When TiNi₆Si (P4/mmm) is calculated with DFT (r2SCAN), the volume is 10.9 Å³ per atom.
We ran DFT (r2SCAN) on Ta₅B₂As (I4/mcm) and found that its volume is 14.1 Å³ per atom.
We ran DFT (r2SCAN) on Sn3Si3Bi (P21/c) and found that its volume is 30.3 Å³ per atom.
When WAsO4 (C2/m) is calculated with DFT (r2SCAN), the volume is 14.7 Å³ per atom.
We ran DFT (r2SCAN) on Zn3RuO5 (Pmn21) and found that its volume is 11.3 Å³ per atom.
When YZnAsO (P4/nmm) is calculated with hybrid DFT (HSE06), the volume is 17.3 Å³ per atom.
When ZnGa₂SiN₄ (P3m1) is calculated with DFT (r2SCAN), the volume is 11.1 Å³ per atom.
When Zr₄Co₂In₄Sn (P2/m) is calculated with DFT (r2SCAN), the volume is 20.3 Å³ per atom.
We ran DFT (r2SCAN) on potassium fluoride (Amm2) and found that its volume is 29.1 Å³ per atom. Measurements on KF (Fm-3m) find a volume of 19.11 Å³/atom (diffraction).
When Bi₂ZnZrO₆ (Pc) is calculated with r2SCAN+rVV10, the volume is 14.6 Å³ per atom.
We ran r2SCAN+rVV10 on ScSbF6 (Ama2) and found that its volume is 13.6 Å³ per atom.
When Cd₃TeO₅ (P2₁/c) is calculated with r2SCAN+rVV10, the volume is 14.2 Å³ per atom.